First-principles data

Q: What does GGA-PBEsol give for Ga4Al3N3As4 [R3m]?
A: The density of states within about 0.4 eV of the Fermi energy is 0.120 states/eV per atom.

Task: estimate the PET-OMat-S (machine-learned potential) result for Cu2ZnSnSe4 (copper zinc tin selenide) [#39].
Answer: atomic volume 24.1 Å3/atom
In experiments on Cu2ZnSnSe4 (I-42m), the volume is 22.93 Å³/atom (diffraction).

Q: What does MACE-MPA-0 (machine-learned potential) give for ordered Sn0.5Si0.5O2 [#216]?
A: The shear modulus (VRH average) is 25.42 GPa, the E_VRH is 70.34 GPa, the elastic modulus C11 is 117.0 GPa, the elastic modulus C12 is 92.67 GPa, the elastic modulus C44 is 41.38 GPa and the ν_H is 0.384.

Q: What does GGA-PBEsol give for Li4CuAsF3 [P6/mmm] (+0.75% uniaxial strain along [0001]) (remark: doubtful)?
A: The σ_uniaxial (tensile > 0) is 0.690 GPa.

Q: What does PET-OMAD-S (machine-learned potential) give for HgIn [R-3m] (+1.2% biaxial strain in the (0001) plane)?
A: The E_strained − E_unstrained is 0.715 meV per atom and the direction-averaged in-plane stress σ_ip (positive for tension) is 0.385 GPa.

Task: estimate the GGA-PBEsol result for Ba2CaAs2 [Cmc21].
Answer: density 4.455 g/cm^3, average nearest-neighbor distance 3.030 Å, unit cell dimension a 4.709 Å, b 17.82 Å, unit cell dimension c 8.252 Å and mean bond length between the Ca site and its 4 nearest neighbours 2.912 Å

Q: What does GGA-PBE give for ZrGeO4 [Pmn21] (+1.5% biaxial strain in the (100) plane)?
A: The hole effective mass m_h* harmonically averaged over directions is 1.951 m₀, the E_strained − E_unstrained is 4.638 meV per atom and the direction-averaged in-plane stress σ_ip (positive for tension) is 4.436 GPa.

Task: estimate the SevenNet-0 (machine-learned potential) result for MnSe [P63/mmc] (remark: not the ground state; without LO-TO splitting).
Answer: highest phonon wavenumber at q = 0 (without LO–TO splitting) 188 cm⁻¹

Q: What does r2SCAN meta-GGA give for GaAl2BAs4 [Cm] (+0.8% uniaxial strain along [100])?
A: The unit cell dimension a is 14.41 Å, the b is 3.837 Å, the unit cell dimension c is 6.704 Å, the density is 4.384 g/cm^3, the average nearest-neighbor distance is 2.284 Å and the shortest bond length from As to its first coordination sphere is 2.155 Å.

Q: What does GGA-PBE give for ordered Sc0.5In0.25Al0.25N [#47] (-1.5% biaxial strain in the (001) plane)?
A: The maximum distance from N to its first-shell neighbors is 2.365 Å and the out-of-plane strain ε_⊥ for the (001) orientation is 0.761 %.

Task: estimate the GGA-PBEsol result for Al2TaTi [#123].
Answer: formation energy -0.32 eV atom⁻¹

Task: estimate the GGA-PBEsol result for NiCo2Cu [#156].
Answer: atomic volume 10.6 Å3/atom

Q: What does GGA-PBE give for SnGeSiS6 [#3]?
A: The atomic volume is 31.3 Å3/atom.

Task: estimate the GGA-PBEsol result for GaNbO4 (gallium orthoniobate) [#14].
Answer: hole effective mass m_h* harmonically averaged over directions 1.511 m₀

Task: estimate the MACE-MPA-0 (machine-learned potential) result for Ga3AlO6 [R3].
Answer: K_0 211 GPa

Q: What does mBJ give for Zr2PbBaO6 [#225]?
A: The computed direct band gap is 4.311 eV.

Q: What does vdW-DF give for NiRuSi4 [#166] (at 2.5 GPa)?
A: The density of states within about 0.2 eV of the Fermi energy is 0.344 states/eV per atom.

Q: What does MACE-MPA-0 (machine-learned potential) give for ZnRh2O4 (zinc rhodate) [#227]?
A: The atomic volume is 11.6 Å3/atom.
Measurements on it find a volume of 11.12 Å³/atom (diffraction).

Q: What does PET-OMat-S (machine-learned potential) give for BAlAsN [#156]?
A: The lowest ω_opt(Γ) (< 0 if imaginary) is 137.9 cm⁻¹.

Task: estimate the GGA-PBE result for ordered In0.5Ga0.5 [#119] (on the lattice of PbGa).
Answer: density of states within about 0.2 eV of the Fermi energy 0.560 states/eV per atom and mean Fermi velocity ⟨v_F⟩ 11.75 10⁵ m/s

Q: What does MACE-MPA-0 (machine-learned potential) give for Au2AgPt [#10] (remark: without LO-TO splitting)?
A: The highest phonon wavenumber at q = 0 (without LO–TO splitting) is 158 cm⁻¹.

Task: estimate the GGA-PBEsol result for ordered GaP0.25As0.5Sb0.25 [#25].
Answer: formation energy -0.25 eV atom⁻¹

Task: estimate the GGA-PBEsol result for ZrO2 [Pca21].
Answer: atomic volume 11.2 Å3/atom
Experiment gives it a volume of 11.28 Å³/atom (diffraction).

Q: What does r2SCAN meta-GGA give for ordered Sc0.4In0.2Al0.4N [#139] (-2% uniaxial strain along [001])?
A: The computed bandgap energy is 1.20 eV.

Q: What does r2SCAN meta-GGA give for chalcopyrite silver aluminium telluride (+1.6% biaxial strain in the (001) plane, other dimensions held)?
A: The computed bandgap energy is 1.42 eV.
In experiments on unstrained AgAlTe2 (I-42d), the band gap is 2.27 eV (300 K, room-temperature measurement quoted from Tell et al.).

Task: estimate the PBE+D3(BJ) result for In4Te2SeS [P3m1] (remark: doubtful: the gap is so narrow that the bands may be crossed or inverted).
Answer: computed direct band gap 0.146 eV

Task: estimate the GGA-PBE result for L12 Pt3Fe (remark: not the ground state).
Answer: density 17.83 g/cm^3, average nearest-neighbor distance 2.764 Å, unit cell dimension a 3.908 Å and mean bond length between the Pt site and its 12 nearest neighbours 2.764 Å
Experimentally, it has a density of 18.41 g/cm³ (isoferroplatinum, calculated from X-ray cell) and a = 3.87 Å.

Task: estimate the r2SCAN meta-GGA result for cubic trivanadium silicide.
Answer: K_0 206 GPa
Experimentally, it has a bulk modulus of 176.37 GPa (298 K, adiabatic).

Q: What does rigid-ion Morse (force field) give for TiSc2BaO6 [#155] (at 2.5 GPa)?
A: The atomic volume is 13.0 Å3/atom.

Task: estimate the SevenNet-0 (machine-learned potential) result for ZnCsCl3 [#166] (remark: without LO-TO splitting).
Answer: highest phonon wavenumber at q = 0 (without LO–TO splitting) 258 cm⁻¹

Q: What does MACE-MPA-0 (machine-learned potential) give for SnPbLa2O6 [#148]?
A: The atomic volume is 16.7 Å3/atom.

Q: What does GGA-PBE give for SnTi2Ba3O9 [#25] (+1.6% uniaxial strain along [100])?
A: The maximum distance from Sn to its first-shell neighbors is 2.114 Å and the average strain perpendicular to the loading direction is -0.475 %.